DFT results

1. trigonal Al2 Pt1 (P-3m1): DFT-PBEsol resistivity from phonons at 300 K (in the basal plane) 9.152 μΩ cm, resistivity from phonons at 300 K (along c) 6.820 μΩ cm, electron-phonon coupling constant λ 0.328, electrons' mean free path at 300 K 14.03 nm
2. tetragonal Ta1 W2 (I4/mmm): EAM (force field) elastic constant C44 132.8 GPa, Poisson's ratio (Hill average) 0.301, longitudinal speed of sound in a polycrystal 4.787 km/s, transverse speed of sound in a polycrystal 2.555 km/s, elastic Debye temperature 334.1 K
3. hcp Hf: vdW-DF-cx volume 21.8 Å³/atom; vs expt.: volume = 22.38 Å³/atom (diffraction)
4. tetragonal Al1 Co1 Cu1 Ta1 (P4mm): MACE-MPA-0 (machine-learned potential) volume 13.4 Å³/atom